Calculated properties

* BaAg2SiS2Te2 (C2): GGA-PBEsol lowest ω_opt(Γ) (< 0 if imaginary) -35.94 cm-1
* orthorhombic NbW2 (Cmmm), (100) slab, slab thickness = 4.8 Å: r²SCAN theoretical E_g 0.00 eV
* orthorhombic InGaAl3Sb5 (Imm2), (010) slab, slab thickness = 4.4 Å: mBEEF ionization potential 5.27 eV
* Al3B5N5P3 (Cm), neutral B vacancy (site 1 of 5), 32-atom cell: vdW-DF-cx theoretical energy separation between the highest filled and lowest empty states 0.000 eV
* Cd2Si (Fm-3m): GGA-PBEsol (remark: doubtful) refractive index at a wavelength of 589 nm 4.522, refractive index at a wavelength of 193 nm 0.436
* MgSiO3 post-perovskite (Cmcm), Re substituting for Mg, 25% Re: r2SCAN+D3(BJ) theoretical energy separation between the highest filled and lowest empty states 1.266 eV
* trigonal LaCrP2O8 (P-3), germanium-on-phosphorus substitution (Ge(P)), 1 of 6 replaced: GGA-PBEsol total magnetization of the cell 8 Bohr magnetons, highest spin magnetic moment among all atomic sites 2.220 Bohr magnetons
* tetragonal Y3Ag2Al (P4/mmm), (110) slab, slab thickness = 7.5 Å: SOGGA work function 3.39 eV
* Mg4NbSbAs6 (Cm): r²SCAN ρ 3.903 g/cc, average distance from each atom to its closest neighbor 2.537 Å, a-axis lattice constant 7.394 Å, unit-cell edge length b 12.60 Å, cell length c 6.952 Å, β (conventional cell) 90.89 °
* HfCo2Ga5 (I4/mmm), (100) surface, 5.9 Å film: r²SCAN average distance from each atom to its closest neighbor 2.483 Å, z_max − z_min of the slab's atomic positions 4.315 Å, minimum interatomic distance 2.346 Å
* monoclinic Na2HOBr (P21/m): GGA-PBEsol formation energy per atom -1.49 eV atom⁻¹
* rhombohedral AgCu3Ni2Sn2 (R-3m), (11-20) slab, slab thickness = 10.7 Å: HSE work function 4.54 eV
* trigonal Mg2CdZnS4 (P3m1), mercury-on-cadmium substitution (Hg(Cd)) (site 2 of 2), 1 of 6 replaced: TASK theoretical maximum bandgap in the neighbourhood of the Fermi energy 2.942 eV, theoretical energy separation between the highest filled and lowest empty states 2.942 eV
* tetragonal Si6Ge5Sn (P-4m2), neutral hydrogen interstitial (H(i)), 24-atom supercell, referenced to the pure elements: GGA-PBEsol defect formation energy 1.22 eV
* PdAl (P213), V substituting for Pd, 12.5% V: DFT-LDA mean density of states in a window of roughly ±0.4 eV centred on E_F 0.394 states/eV per atom, spin polarization near the Fermi level 16.40 %, total magnetization of the cell 2.948 Bohr magnetons, highest spin magnetic moment among all atomic sites 2.168 Bohr magnetons
* chalcopyrite CdGeP2 (I-42d), Sc substituting for Cd, 1 in 8: DFT-LDA (remark: doubtful) total magnetization of the cell 0.294 Bohr magnetons, highest spin magnetic moment among all atomic sites 0.093 Bohr magnetons
* orthorhombic K2TlBr3 (Immm), (001) slab, slab thickness = 13.9 Å: GGA-PBEsol ionization potential 4.82 eV
* CaSeO3 (P21/c), P substituting for O (site 2 of 3), 1 in 24: r2SCAN+rVV10 ΔE_sub 5.73 eV
* cubic RuIr7 (Fm-3m), neutral ruthenium-on-iridium antisite (Ru(Ir)) (next to 12 Ir), 32-atom supercell: r²SCAN average nearest-neighbor outward relaxation at the defect site -0.010 Å, maximum atomic displacement in the host lattice 0.010 Å
* EuCrO4 (I41/amd), (110) surface, 7.7 Å film: GGA-PBEsol work function 4.71 eV
* orthorhombic Sr2AuAg3Al4 (C222), tin-on-aluminum substitution (Sn(Al)) (site 2 of 3), 1 of 12 replaced: GGA-PBEsol ΔE_sub -0.28 eV
* tetragonal Ba2IrPtGe (P4/nmm), gallium-on-germanium substitution (Ga(Ge)), 12.5% Ga substitution: HSE mean density of states in a window of roughly ±0.4 eV centred on E_F 0.302 states/eV per atom
* cubic MgHfCuZn (F-43m): MACE-MPA-0 (machine-learned potential) (remark: without LO-TO splitting) highest-frequency Γ mode without LO–TO splitting 255 cm-1
* orthorhombic Zn3V2O8 (Cmce), tellurium-on-vanadium substitution (Te(V)), 1 of 4 replaced: r2SCAN+rVV10 (remark: doubtful) theoretical maximum bandgap in the neighbourhood of the Fermi energy 1.099 eV [experiment: undoped Zn3V2O8 (Cmce): band gap = 2.96 eV (powder, UV-vis absorption edge with integrating sphere)]
* orthorhombic HfPdSi2 (Pmc21), (010) slab, slab thickness = 13.9 Å: r²SCAN average distance from each atom to its closest neighbor 2.535 Å, z_max − z_min of the slab's atomic positions 12.90 Å, minimum interatomic distance 2.444 Å
* Ru2RhAl3 (P-3m1), neutral Al vacancy (next to 2 Rh and 6 Ru), 36-atom cell: r²SCAN average nearest-neighbor outward relaxation at the defect site -0.061 Å, maximum atomic displacement in the host lattice 0.079 Å
* Cd4Zn2S5Te (P1): r²SCAN a-axis lattice constant 4.090 Å, unit-cell edge length b 6.770 Å, cell length c 10.90 Å
* tetragonal Th2NSbO (I-4m2), (100) slab, slab thickness = 12.0 Å: SCAN+rVV10 (remark: doubtful: it includes the strain energy of another functional's geometry) surface energy γ 1.62 J m⁻²
* orthorhombic Sc4PdGa3 (Pmm2), neutral scandium-on-gallium antisite (Sc(Ga)) (site 2 of 3), 32-atom supercell, referenced to the pure elements: r2SCAN+SOC (remark: doubtful: it includes the strain energy of another functional's geometry) defect formation energy 1.88 eV
* tetragonal SrMgAg5 (I-4m2), (100) slab, slab thickness = 7.2 Å: HSE (remark: doubtful) mean density of states in a window of roughly ±0.2 eV centred on E_F 0.301 states/eV per atom
* orthorhombic PdAu4Al (Amm2), (010) slab, slab thickness = 8.0 Å: HSE (remark: doubtful: it includes the strain energy of another functional's geometry) surface energy γ 1.00 J m⁻²
* tetragonal Ti4NbN4 (I4/m): HSE (remark: doubtful: it includes the strain energy of another functional's geometry) formation energy per atom -1.64 eV atom⁻¹